Computed values

formula	space group	case	functional	remark	E_vac − E_CBM [eV]	observed
monoclinic TaLaN2O(010) slab	P21/m	d_slab = 3.9 Å	TM	-	1.65	-
tetragonal SnS(100) slab	P4/nmm	d_slab = 10.4 Å	GGA-PBEsol	-	3.87	SnS (orthorhombic (GeS-type, Pnma)): electron affinity = 3.78 eV ((100) face, photoemission plus optical absorption)
Ga4SeS3	C2/m	sheet, 2 layers	HSE06+D3	-	3.44	-
CdTe	Pnma	(100) surface, 14.1 Å film	r2SCAN meta-GGA	-	4.87	CdTe (cubic, F-43m): electron affinity = 4.4 eV
tetragonal SnSrRb2Te4(001) slab	I-42m	d_slab = 19.9 Å	HSE06 hybrid DFT	-	3.91	-
LiAlTe2	I-42d	(110) surface, 6.7 Å film	HSE06 hybrid DFT	-	3.52	-
cubic ReNaF6(001) slab	Fm-3m	d_slab = 8.4 Å	HSE06 hybrid DFT	doubtful: differences from other cells or methods may come from unequal k-meshes, smearings or other settings	5.71	-
orthorhombic GeS	Pnma	nanosheet, 1L	r2SCAN+rVV10	-	3.36	GeS (Pnma): electron affinity = 4.11 eV (photoemission ionisation energy minus band gap)
trigonal CdBeSSe(11-20) slab	P3m1	d_slab = 17.1 Å	r2SCAN+rVV10	-	3.47	-
orthorhombic TlLi2Cl3(010) slab	Immm	d_slab = 12.8 Å	DFT-LDA	-	3.34	-
orthorhombic Te2SeO7	Pmn21	nanosheet, 1L	r2SCAN+D3(BJ)	-	4.76	-
BiSbSe3	Pmn21	sheet, 3 layers	rVV10	doubtful	4.47	-
YBO2Se	Cmc21	(100) surface, 5.6 Å film	r2SCAN meta-GGA	-	1.89	-
monoclinic Ga2InSc2N5(001) slab	C2/m	d_slab = 9.9 Å	GGA-PBEsol	-	4.58	-
RbNaHg2Br6	R-3	(11-20) surface, 14.2 Å film	vdW-DF2	doubtful: the cells may differ in a second way, such as a distortion that only some of them made, so their differences needn't come from the stated change	4.82	-
monoclinic SnGe3Se3Te(010) slab	Cm	d_slab = 8.1 Å	HSE06 hybrid DFT	-	3.82	-
AsP3	-	Pb_As center in a sheet, 1/12 substitution	r2SCAN+rVV10	doubtful	5.32	-
orthorhombic Hg2CdSeTe2(010) slab	Cmc21	d_slab = 11.7 Å	r2SCAN+D4	-	4.44	-
BaCuSb	P63/mmc	(11-20) surface, 4.5 Å film	r2SCAN meta-GGA	-	2.33	-
high-pressure orthorhombic FeP4(010) slab	-	d_slab = 10.1 Å	r2SCAN+rVV10	-	4.35	-
orthorhombic La2OSe2(110) slab	Cmc21	d_slab = 16.1 Å	DFT-LDA	-	3.82	-
orthorhombic CrCoO4(110) slab	Cmcm	d_slab = 13.4 Å	HSE12s	doubtful: this k-mesh is coarse for a metal	4.01	-
orthorhombic CrInS3	Cmc21	nanosheet, 1L	rVV10	-	4.96	-
monoclinic RuBa2O2Se2(010) slab	C2/m	d_slab = 10.0 Å	r2SCAN meta-GGA	-	2.71	-